At the PET-OMAD-S (machine-learned potential) level, B2 RuSi shows a ΔE relative to P213 of -13.34 meV atom⁻¹.
According to PBEsol, D019 Ti3Ga in P63/mmc has a stiffness matrix element C44 of 60.07 GPa, a VRH Poisson's ratio of 0.309, a polycrystalline longitudinal sound velocity of 6.020 km/s, a S-wave velocity of the polycrystalline material of 3.164 km/s and a θ_D from elastic constants of 420.2 K. As measured, it has a Debye temperature of 430 K (polycrystal, calorimetric, specific heat).
At the PBEsol level, orthorhombic SrRuO3 (ε_[001] = -2%, uniaxial) shows a density of states within about 0.4 eV of the Fermi energy of 0.832 states/eV per atom, an energy relative to the unstrained structure of 2.337 meV atom⁻¹ and a σ (uniaxial, tension positive) of -3.093 GPa.
At the WC level, CuAl2-type Ta2Ni in No. 140 shows a density of states within about 0.2 eV of the Fermi energy of 0.994 states/eV per atom.